Formula	Space group	expt.	Functional	Theoretical G0W0 band gap [eV]
ZrW2O8	P-3m1, #164	ZrW2O8 (P213): band gap = 4.0 eV	G₀W₀@r2SCAN	5.77